Task: estimate the r²SCAN result for strontium disilicide (SrSi<sub>2</sub>) [P6<sub>3</sub>/mmc].
Answer: G-modulus 30 GPa and Young's modulus of elasticity 77 GPa

Task: estimate the r²SCANh result for Ge<sub>3</sub>Hf<sub>3</sub>O<sub>16</sub>Rb<sub>3</sub>Ta [R3m].
Answer: calculated lowest direct bandgap 5.35 eV and density ρ 4.43 g/cc

Q: What does Boltzmann equation in r²SCAN give for Ca2TaNbO4F2 [Pm] (temperature: 300)?
A: The lattice thermal conductivity (κ<sub>xx</sub> + κ<sub>yy</sub> + κ<sub>zz</sub>)/3 at 300 K (r2SCAN, BTE) is 7.73 W/m·K, the smallest principal value of the lattice thermal conductivity tensor at 300 K calculated with the r²SCAN functional is 2.38 W/m·K, the maximum-to-minimum directional phonon thermal conductivity ratio at 300 K from the r²SCAN functional is 4.4, the mean phonon Γ/ω (r2SCAN, 300 K) is 1.5 % and the relative coherence contribution to the lattice thermal conductivity at 300 K (BTE, r2SCAN) is 10.49 %.

Q: What does r²SCAN give for Sn4GeSi3 [P-43m]?
A: The G-modulus is 41 GPa and the Young's modulus of elasticity is 100 GPa.

Q: What does r²SCAN give for a (10-14) slab of Hf<sub>3</sub>N<sub>16</sub>Sc<sub>8</sub>ZnZr<sub>4</sub> [R3m]?
A: The γ<sub>surf</sub> is 1.5 J/m2.

Q: What does r²SCAN+rVV10 give for ThSnN [P4/nmm]?
A: The density ρ is 8.82 g/cc, the E<sub>hull</sub> (compound itself excluded from the hull) is -93 meV per atom, the atomization energy per atom is 6.27 eV/atom and the DOS at the Fermi level is 0.22 per eV per atom.

Q: What does r²SCAN give for AgAsMg [F-43m] (no spin)?
A: The calculated bandgap is 0.0 eV.

Q: What does r²SCAN give for the (30-32) surface of Ba3AgHgSb3 [P-6]?
A: The γ<sub>surf</sub> is 0.5 J/m2.

Q: What does r²SCAN with the coupling to phonons give for BaCaSi<sub>4</sub> [I-4m2] (spin-orbit: if heavy)?
A: The linear specific heat coefficient γ<sub>el</sub> (r2SCAN, incl. any SOC correction) is 5.98 mJ/(mol K²).

Task: estimate the HSE result for AlMg<sub>2</sub>O<sub>6</sub>Ta [R3] (temperature: 300).
Answer: largest eigenvalue of the κ<sub>l</sub> tensor at 300 K (HSE06 + BTE) 7.96 W/m·K, HSE06-BTE average κ<sub>lat</sub> at 300 K with no isotope scattering 7.65 W/m·K, relative contribution of four-phonon processes to the scattering of heat-carrying modes at 300 K, from the Boltzmann transport equation with HSE06 3.6 %, Λ<sub>50</sub> at 300 K (phonon BTE, HSE06) 66.3 nm, κ<sub>L</sub> along a at 300 K (HSE06, BTE) 7.96 W/m·K and HSE06 phonon thermal conductivity in the b direction at 300 K from Boltzmann transport theory 7.96 W/m·K

Task: estimate the r²SCAN result for PbSr<sub>2</sub> [Pnma].
Answer: volume 39 Å³ per atom
Experimentally, it has a volume of 38.47 Å³/atom (diffraction).

Q: What does r²SCAN give for Au<sub>3</sub>Sb<sub>4</sub>Y<sub>3</sub> [I-43d]?
A: The magnetic moment per atom is 0.0 μB per atom.

Task: estimate the r²SCAN+U result for La8Cu7O19 [P-1].
Answer: ΔE<sub>f</sub> -2.5 eV/atom

Task: estimate the revTPSS result for Ce2NbCo2 [Immm].
Answer: density ρ 8.71 g/cc and DOS at the Fermi level 1.95 per eV per atom

Task: estimate the r²SCAN result for MnFeNi6 [Fm-3m].
Answer: calculated bandgap 0.0 eV

Q: What does r²SCAN give for Ba<sub>2</sub>O<sub>12</sub>Sr<sub>2</sub>TlV<sub>3</sub> [P2<sub>1</sub>/m]?
A: The magnetic moment per atom is 0.0 μB per atom.

Q: What does r²SCAN+U give for GaMo<sub>3</sub>NaO<sub>8</sub> [P6<sub>3</sub>mc]?
A: The density ρ is 5.75 g/cc and the E<sub>hull</sub> (compound itself excluded from the hull) is 139 meV per atom.

Task: estimate the r²SCAN result for a (130) slab of Te<sub>2</sub>Tl<sub>2</sub>Zn [Ibam].
Answer: γ<sub>surf</sub> 0.2 J/m2

Task: estimate the r²SCAN result for a (10-10) slab of Ir<sub>2</sub>Si<sub>3</sub> [P6<sub>3</sub>/mmc].
Answer: γ<sub>surf</sub> 1.4 J/m2

Q: What does r²SCAN give for a (01-18) slab of AlCo<sub>4</sub>Mn<sub>2</sub>Sn [R-3m]?
A: The work function is 4.6 eV.

Q: What does strained cells' levels (r²SCAN, without spin-orbit coupling) give for Cs<sub>2</sub>NaNiPd<sub>2</sub>RhTe<sub>6</sub> [C2/m] (temperature: 300, bands: hse06, carriers: holes, doping: 19)?
A: The hole deformation potential is 1.6 eV.

Q: What does r²SCAN give for G-phase Co<sub>16</sub>Si<sub>7</sub>Ta<sub>6</sub>?
A: The density ρ is 10.74 g/cc, the E<sub>hull</sub> (compound itself excluded from the hull) is -30 meV per atom, the atomization energy per atom is 5.86 eV/atom and the DOS at the Fermi level is 0.70 per eV per atom.

Task: estimate the HSE result for Al4Si3O12 [Pmma].
Answer: ΔE<sub>f</sub> -2.9 eV/atom

Q: What does r²SCANh give for Cs2RbHf3Ge3SbO16 [Cm]?
A: The high-frequency relative permittivity is 2.48, the lowest optical phonon frequency ω<sub>opt</sub>(Γ) is 33 cm-1 and the wavenumber of the highest vibrational mode at the Brillouin zone center with TO–LO splitting is 884 cm-1.